PdAl2 (Fm-3m) was studied in TM, where its cell volume per atom equals 17.0 Å³ per atom.
Within AM05, Mo2CuRh (Pmm2, No. 25) is found to have a cell volume per atom of 13.8 Å³ per atom.
Measurements on unstrained RuO2 (P42/mnm) find a volume of 10.45 Å³/atom (diffraction). rutile-type ruthenia (biaxially strained by -2.25% in the (001) plane) was studied in DFT-HSE06, where its cell volume per atom equals 9.9 Å³ per atom.
Within MACE-MPA-0 (machine-learned potential), CaBiSbTiO6 (R3, No. 146) is found to have a cell volume per atom of 15.2 Å³ per atom.
Within DFT-PBEsol, antiperovskite Sr3SnO (Pm-3m) is found to have a cell volume per atom of 26.4 Å³ per atom.
When MgS (Fm-3m) is measured, the volume is 17.61 Å³/atom (diffraction). MgS (P42/mnm) was studied in DFT-PBEsol, where its cell volume per atom equals 23.5 Å³ per atom.
MgAgSe2O6 (C2/m, No. 12) was studied in r2SCAN+D3(BJ), where its cell volume per atom equals 14.3 Å³ per atom.
LaAuAl3 (I4mm, No. 107) was studied in DFT-PBEsol, where its cell volume per atom equals 20.4 Å³ per atom.